Calculations on the (100) surface of GaBi (P4/nmm) (11.7 Å film) with MS2 yield a computed band gap of 0.00 eV.
Calculations on orthorhombic SnSiO₄(100) (Pmn2₁) (5.9 Å thick) with PBE+D3(BJ) yield a computed band gap of 1.35 eV.
Calculations on a two-dimensional (2D) nanosheet of AlTe with LDA yield a computed band gap of 1.38 eV.
With HSE06@PBE, we obtain for rhombohedral GaAlAsSb(11-20) (R3m) (8.4 Å thick) a computed band gap of 1.42 eV.
With PBEsol, we obtain for cubic CdSe(110) (Fm-3m) (4.0 Å thick) a computed band gap of 0.86 eV. Experimentally, bulk CdSe (phase not stated) has a band gap of 1.74 eV (bulk material).
Calculations on the (110) surface of chalcopyrite AgGaSe2 (I-42d) (6.3 Å film) with HSE06@PBE yield a computed band gap of 2.22 eV. In experiments on bulk AgGaSe2 (I-42d), the band gap is 1.83 eV.
With PBE, we obtain for orthorhombic ZrTiSi₂(010) (Pmn2₁) (6.7 Å thick) a computed band gap of 0.00 eV.
With HSE06@PBE, we obtain for the (0001) face of low quartz (SiO₂) (12.7 Å thick) a computed band gap of 5.72 eV. Measurements on bulk SiO2 (quartz, P3121) find a band gap of 9.0 eV (approximate).
With PBE, we obtain for trigonal Rb₂PdC₂(11-20) (P-3m1) (8.0 Å thick) a computed band gap of 0.73 eV. In the lab, Rb2PdC2 (P-3m1) shows an optical gap of 2.77 eV (at the absorption edge's inflection point, at an unstated temperature, by diffuse reflectance, on a powder).
Calculations on orthorhombic Sb2Se3 (Pnma) with LDA yield a computed band gap of 0.73 eV. Experimentally, it has a band gap of 1.2 eV (orthorhombic, 0 K, approximate).
With PBE0@PBE, we obtain for a two-dimensional (2D) nanosheet of orthorhombic PbSnO₂ (Imma) (thickness 1 layer) a computed band gap of 4.07 eV.
With PBE, we obtain for 2H-GaP(10-10) (13.5 Å thick) a computed band gap of 1.38 eV. As measured, GaP (wurtzite, P63mc) has a band gap of 2.13 eV (nanostructure, 4 K).
Calculations on orthorhombic BeNi₃Al₂ (Cmmm) with PBE yield a computed band gap of 0.00 eV.
With HSE06, we obtain for epsilon-FeSi (remark: doubtful: the step to a band edge, which was taken from another method's bands, may not hold here) a computed band gap of 1.43 eV. As measured, FeSi (P213) has a band gap of 0.07 eV (cubic B20, single crystal, 10 K, infrared reflectivity with Kramers-Kronig analysis).
With LDA, we obtain for hexagonal W₄Sn₃MoS₁₆ (P-6m2) a computed band gap of 0.00 eV.
Calculations on GeSb2SeTe3 (R3m) with rev-vdW-DF2 yield a computed band gap of 0.28 eV.